CsRbCd2P2 [P4mm]; r2SCAN; lowest ω_opt(Γ) (< 0 if imaginary): 60.51 cm-1
calcium zinc oxysulfide (CaZnOS) [P63mc], +1.5% strain applied along the [11-20] axis; SCAN+rVV10; total energy per atom referenced to zero strain: 1.068 meV per atom; tension-positive uniaxial stress: 1.432 GPa
NiPdIn4 [P4/mmm]; HSE06; maximum zone-centre phonon frequency ω_max of the modelled cell: 182.2 cm-1; ΔE_mix vs. Fm-3m PdIn2 and Fm-3m NiIn2: 3.187 meV per atom
manganese (Mn) [R-3m], -2% equibiaxial strain in (0001); MS-B86bl; DOS within ~0.2 eV of E_F: 1.279 states/eV per atom; mean carrier speed at the Fermi energy: 3.122 10⁵ m/s; total energy per atom referenced to zero strain: 17.65 meV per atom; average in-plane stress (tensile positive): -12.79 GPa
PbBrI [R-3m], +1% equibiaxial strain in (0001); HSE06+BSE; index of refraction at 589 nm (excitons included): 2.636
TaPd2 [Immm], -0.75% strain applied along the [001] axis; r2SCAN+SOC; volume per atom: 15.5 Å³ per atom; vs experiment: unstrained TaPd2 (Immm): volume 15.36 Å³/atom (diffraction)
SrZn2Pd3 [P6/mmm]; HSE06; formation energy per atom: -0.76 eV/atom
ScAu5 [P4/mmm], fixed YAu5 cell; r2SCAN-L; DOS within ~0.2 eV of E_F: 0.395 states/eV per atom
BaCo2GeP [I4mm]; PBEsol; elastic constant C33: 108.3 GPa; elastic constant C44: 57.89 GPa; direction-averaged Drude plasma frequency: 3.533 eV; intraband plasma frequency ω_p (E ∥ ab): 3.788 eV; Drude ħω_p (c-axis component): 2.960 eV; directionally averaged resistivity–mean free path product: 17.30 10⁻¹⁶ Ω m²
scandium vanadate (ScVO4) [Cmcm]; PBEsol; Voigt–Reuss–Hill shear modulus: 46.43 GPa; modulus of elasticity (Hill average): 118.2 GPa; relative total energy (I41/a phase taken as zero): -4.60 meV per atom; ν_H: 0.273; longitudinal sound speed in the polycrystalline material: 6.598 km/s
SrZnInAl2 [Imm2], fixed SrZnInGa2 cell; HISS; DOS within ~0.2 eV of E_F: 0.180 states/eV per atom
KLiCdSe2 [I-4m2]; MVS; harmonic average of the effective mass of holes over crystal directions: 0.782 m_e
Sc2RuCd2 [I4/mmm]; PBEsol; DOS within ~0.2 eV of E_F: 0.426 states/eV per atom; Voigt–Reuss–Hill shear modulus: 39.85 GPa; modulus of elasticity (Hill average): 104.0 GPa; elastic constant C11: 162.3 GPa; elastic constant C12: 60.93 GPa; elastic constant C13: 74.80 GPa
LaAlF6 [Fm-3m]; BEEF-vdW; formation energy per atom: -3.95 eV/atom
CoNi3In4 [Im-3m]; LDA (remark: doubtful); formation energy per atom: -0.11 eV/atom
Ba4Ge3O10 [I4/mmm], +0.75% strain applied along the [110] axis; PET-MAD-S 1.6+D3(BJ) (machine-learned potential); volume per atom: 13.1 Å³ per atom